Q: What does TM give for B4Y (P4/mbm) (remark: doubtful: it includes the strain energy of another functional's geometry)?
A: The formation energy per atom is -0.64 eV atom⁻¹.
As measured, it has a formation enthalpy of -261.7 kJ/mol, or -0.5425 eV/atom (UB4 type, 298 K, reaction calorimetry with Pt).

Q: What does PBEsol+D3(BJ) give for Br4Cl3I (Imm2) (remark: doubtful: it includes the strain energy of another functional's geometry)?
A: The formation energy per atom is -0.43 eV atom⁻¹.

Task: estimate the HSE06 result for YInGaN3 (P21).
Answer: formation energy per atom -0.67 eV atom⁻¹

Task: estimate the AM05 result for Ge2S8SiSn (P-4) (remark: doubtful: it includes the strain energy of another functional's geometry).
Answer: formation energy per atom -0.36 eV atom⁻¹

Task: estimate the BLYP result for ScTeY (P4/nmm) (remark: doubtful: it includes the strain energy of another functional's geometry).
Answer: formation energy per atom -0.78 eV atom⁻¹

Task: estimate the HSE06 result for As2CdCs2K2 (R-3m).
Answer: formation energy per atom -0.47 eV atom⁻¹

Q: What does r²SCAN+SOC give for InPd4Y5 (P4/mmm) (remark: doubtful: it includes the strain energy of another functional's geometry)?
A: The formation energy per atom is -0.86 eV atom⁻¹.

Task: estimate the PBEsol result for CoCu4S7Si2 (C2) (remark: not the ground state).
Answer: formation energy per atom -0.47 eV atom⁻¹

Task: estimate the mBEEF result for Ag6CsRbTe4 (C2/m) (remark: doubtful: it includes the strain energy of another functional's geometry).
Answer: formation energy per atom -0.54 eV atom⁻¹

Q: What does PBEsol give for In5SSe2Te2 (R3m)?
A: The formation energy per atom is -0.37 eV atom⁻¹.

Q: What does LDA give for FMnS5 (P1) (remark: doubtful: it includes the strain energy of another functional's geometry)?
A: The formation energy per atom is -0.54 eV atom⁻¹.

Task: estimate the HSE06 result for As8CdZn (P-1) (remark: doubtful: it includes the strain energy of another functional's geometry).
Answer: formation energy per atom -0.09 eV atom⁻¹

Task: estimate the PBEsol+D3(BJ) result for Ag2Ba2S2Se (C2/m) (remark: doubtful: it includes the strain energy of another functional's geometry).
Answer: formation energy per atom -1.22 eV atom⁻¹

Task: estimate the optPBE-vdW result for Cs2KRbSe5Te (Cm).
Answer: formation energy per atom -0.90 eV atom⁻¹

Task: estimate the r2SCAN result for Fe2Hf3Se4Ti3Zr6 (P31m).
Answer: formation energy per atom -0.61 eV atom⁻¹

Q: What does r2SCAN give for La2O3 (R-3c)?
A: The formation energy per atom is -3.71 eV atom⁻¹.
In the lab, La2O3 (A-type hexagonal, P-3m1) shows a formation enthalpy of -1793.7 kJ/mol.

Q: What does r2SCAN give for NaScS2 (R-3m)?
A: The formation energy per atom is -2.05 eV atom⁻¹.

Task: estimate the SOGGA result for B4CaNb (P6/mmm) (remark: doubtful: it includes the strain energy of another functional's geometry).
Answer: formation energy per atom -0.60 eV atom⁻¹

Task: estimate the MACE-MPA-0 (machine-learned potential) result for CaNbO3 (Pnma).
Answer: formation energy per atom -2.91 eV atom⁻¹

Task: estimate the MACE-MPA-0 (machine-learned potential) result for BaCa2Se4Zn (Cmcm).
Answer: formation energy per atom -1.68 eV atom⁻¹

Q: What does r2SCAN give for CoNi4Pt4 (I4/mmm)?
A: The formation energy per atom is -0.07 eV atom⁻¹.

Q: What does r²SCAN+rVV10 give for Cs2MgS4Sn (I-42m)?
A: The formation energy per atom is -1.29 eV atom⁻¹.

Task: estimate the MACE-MPA-0 (machine-learned potential) result for FeSn4 (P4/mcc).
Answer: formation energy per atom 0.06 eV atom⁻¹

Q: What does optB86b-vdW give for Pd6SiY2 (R-3m) (remark: doubtful: it includes the strain energy of another functional's geometry)?
A: The formation energy per atom is -0.90 eV atom⁻¹.

Q: What does PBEsol give for K2MnH6 (Fm-3m)?
A: The formation energy per atom is -0.11 eV atom⁻¹.

Task: estimate the PBEsol result for Cl6CsRbSr2 (Cmmm).
Answer: formation energy per atom -2.34 eV atom⁻¹

Task: estimate the r²SCAN+D3(BJ) result for Na6H2ClF3 (Cm) (remark: doubtful: it includes the strain energy of another functional's geometry).
Answer: formation energy per atom -1.91 eV atom⁻¹

Q: What does MACE-MPA-0 (machine-learned potential) give for La2O5Sr2 (Cmce)?
A: The formation energy per atom is -3.19 eV atom⁻¹.

Task: estimate the PBEsol result for HfPd4Zn5 (P4/mmm).
Answer: formation energy per atom -0.49 eV atom⁻¹

Q: What does PET-OMat-S (machine-learned potential) give for LaScNiS3 (P21/m)?
A: The formation energy per atom is -1.70 eV atom⁻¹.

Task: estimate the PBEsol+D3(BJ) result for BiSb3S6 (P21/m) (remark: doubtful: it includes the strain energy of another functional's geometry).
Answer: formation energy per atom -0.39 eV atom⁻¹

Q: What does PBEsol give for D024 Pd3Zr?
A: The formation energy per atom is -0.86 eV atom⁻¹.
Experiment gives it a formation enthalpy of -338 kJ/mol.